Simulation summary

At the PET-OMat-S (machine-learned potential) level, Y2FeCo3 (R-3m) shows an atomic volume of 15.4 A^3/atom. According to HSE, TaNbO5 (Cm) has an atomic volume of 17.8 A^3/atom. According to rMS-RPBEl, AuSO4 (I-4) (remark: doubtful: it relaxed to a cell whose proportions differ from the given one's by over 8%) has an atomic volume of 15.1 A^3/atom. Experiment gives AuSO4 (Pbca) a volume of 14.71 Å³/atom (diffraction). According to OFR2, Sn$_{2}$Au$_{2}$CaSr (P-3m1) has an atomic volume of 24.8 A^3/atom. At the MACE-MPA-0+D3(BJ) (machine-learned potential) level, Al$_{4}$Ga$_{2}$P$_{3}$As$_{3}$ (Pm) (-1% (001) biaxial strain) shows an atomic volume of 21.2 A^3/atom. At the HSE06+D3 level, C10H5ClO3 (P-1) shows an atomic volume of 11.1 A^3/atom. Measurements on it find a volume of 10.95 Å³/atom (100 K, diffraction). According to HSE, Cu$_{2}$Ru$_{3}$ (R-3m) has an atomic volume of 13.0 A^3/atom. At the SevenNet-0 (machine-learned potential) level, Ag4PtCu3 (C2/m) shows an atomic volume of 15.6 A^3/atom. At the PET-OMAD-S (machine-learned potential) level, MgZnSe$_{2}$ (Pmc2$_{1}$) shows an atomic volume of 24.3 A^3/atom. According to SevenNet-0 (machine-learned potential), Sr3HfTiO7 (I4mm) (+2.25% biaxial strain in the (110) plane) has an atomic volume of 14.6 A^3/atom. According to MACE-MPA-0+D3(BJ) (machine-learned potential), TiSiO$_{4}$ (titanium orthosilicate) (Pmmm) has an atomic volume of 9.2 A^3/atom. According to r2SCAN-L, cubic titanium disulfide has an atomic volume of 19.5 A^3/atom. In experiments on TiS2 (C2/m), the volume is 39.12 Å³/atom (diffraction). According to PBEsol+D3(BJ), La$_{2}$Na$_{2}$SbCl$_{5}$ (I4/mmm) (at a pressure of 1 GPa) has an atomic volume of 30.2 A^3/atom. At the GGA-PBEsol level, Zn$_{2}$Pd$_{3}$NiCa$_{4}$ (C2) shows an atomic volume of 20.1 A^3/atom. According to GGA-PBEsol, Co$_{4}$Mn$_{3}$ (I4/mmm) has an atomic volume of 11.0 A^3/atom. According to r²SCAN, ZnWO$_{4}$ (zinc tungstate) (I4$_{1}$/a) has an atomic volume of 11.2 A^3/atom. Measurements on ZnWO4 (P2/c) find a volume of 11.03 Å³/atom (diffraction). At the LAK level, TiHfGe (P4/nmm) (+3% (110) biaxial strain) shows an atomic volume of 19.0 A^3/atom. According to GGA-PBEsol, Nb (niobium) (-2% axial strain in the [001] direction) has an atomic volume of 17.4 A^3/atom. Experiment gives unstrained Nb (Im-3m) a volume of 18.56 Å³/atom (diffraction). According to EAM (force field), TiAg6Al6 (Immm) has an atomic volume of 18.4 A^3/atom. According to SevenNet-l3i5 (machine-learned potential), Sc$_{2}$S$_{3}$ (scandium(III) sulfide) (Fddd) has an atomic volume of 21.5 A^3/atom. According to r²SCAN, Sb6TeO12 (R-3) has an atomic volume of 16.7 A^3/atom. At the GGA-PBEsol level, FeCaAs$_{2}$O$_{6}$ (R3) shows an atomic volume of 13.0 A^3/atom. At the HSE level, AgTa$_{3}$ (Cmmm) (at a pressure of 8 GPa) shows an atomic volume of 17.1 A^3/atom. According to EAM (force field), Cu$_{3}$Co$_{2}$ (R-3m) has an atomic volume of 11.6 A^3/atom.